Computed values

[r2SCAN+rVV10] Cd₂SbI (R-3m): V/N = 29.5 Å3/atom
[HSE06] BeNa₂I₄ (Pnma): theoretical bandgap energy = 5.11 eV
[r2SCAN] ZnAl2O4 spinel (Fd-3m) (remark: without LO-TO splitting): highest-frequency Γ mode without LO–TO splitting = 781 1/cm; vs experiment: highest zone-centre phonon = 758 cm⁻¹ (single crystal, Raman)
[r2SCAN+D4] LiGe₂BrCl₂ (P-3m1) (remark: or more): largest principal value of the conduction-band effective mass tensor = 50 m0, effective hole mass m_h* along the direction of largest mass = 50 m0